Compound & Space group & Case & Theory & Remark & Workfunction [eV] & measured \\
\hline
ordered Zr2Ge0.5Si0.5(101) surface & P4/mcc & t_film = 6.2 Å & GGA-PBEsol & - & 3.4 & - \\
ZrCu2In & - & (110) film, about 9 Å thick, with Au for the outermost Cu & r²SCAN & - & 4.8 & - \\
SnInAg(110) surface & F-43m & t_film = 11.7 Å & HSE & - & 4.2 & - \\
Ru6ZrSc5(001) surface & Immm & t_film = 6.7 Å & GGA-PBEsol & - & 4.3 & - \\
Ta4FePt & P4/mcc & (101) surface, 7.9 Å film & HSE & - & 4.3 & - \\
Bi2CuO4 & I4/mmm & (100) surface, 9.8 Å film & r2SCAN+SOC & - & 4.8 & Bi2CuO4 (P4/ncc): work function = 5.79 eV (film, UPS secondary-electron cutoff) \\
MoHfGe(100) surface & Pnma & t_film = 10.4 Å & HSE & - & 3.1 & - \\
wilkmanite (trinickel tetraselenide) & C2/m & (001) surface plane, t_film = 15.8 Å & GGA-PBEsol & - & 5.2 & - \\
Al2CuSc3(101) surface & P4/mmm & t_film = 12.3 Å & HISS & - & 3.6 & - \\
Ir2Mg2Sr & - & (100) thin film, around 11 Å in thickness, indices relative to the ordered structure's axes, outermost Ir exchanged for Co & GGA-PBEsol & - & 3.4 & - \\
Ti2In2N & R-3m & (10-11) surface, 10.8 Å film & HISS & - & 3.4 & - \\
VNbO4 & Cmm2 & (100) surface, 6.6 Å film & GGA-PBEsol & - & 4.7 & - \\
SnZrHf(10-10) surface & P-62m & t_film = 6.7 Å & HSE & - & 3.9 & - \\
SnWS2Te2 & Cm & 2D slab, layer count 3 & rVV10 & doubtful & 5.4 & - \\
Mo4Nb5(101) surface & I4/mmm & t_film = 12.1 Å & r²SCAN & - & 3.8 & - \\
K2NiF4-type potassium tetrafluorocobaltate(II) & I4/mmm & (001) surface plane, t_film = 19.6 Å & MS-B86bl & - & 2.4 & - \\